Calculated properties

- Al2SiO4(OH)2 in Pnma: DFT-PBE formation energy -2.37 eV/atom
- B27 FeB: vdW-DF3-opt2 lattice constant a 5.378 Å, lattice constant b 2.936 Å, lattice constant c 3.972 Å; vs measured: a = 5.502, b = 2.948, c = 4.06 Å (300 K, diffraction, on the paper's own axes)
- InBa2SbSe5 in Cmc21, orthorhombic: r2SCAN0 theoretical least direct gap 2.96 eV
- ZrCl3 in P63/mcm, hexagonal: HSEsol (remark: in its own antiferromagnetic order) net magnetic moment 0.00 μB/atom
- ZrGeTe4 in Cmc21, orthorhombic: revPBE (remark: it relaxed far from the starting structure) theoretical band gap 0.75 eV; vs measured: band gap 0.5 eV (photoresponse onset)
- full-Heusler GaVCo2: optB88-vdW volume 11.9 Å³/atom; vs measured: volume 12.08 Å³/atom (diffraction)
- Tl2TeBr6 in P4/mnc, tetragonal: DFT-PBE theoretical band gap 2.20 eV; vs measured: optical gap 2.06 eV (optical)
- V4Ag11KO16 in Pbca, orthorhombic: PBE0 volume 15.1 Å³/atom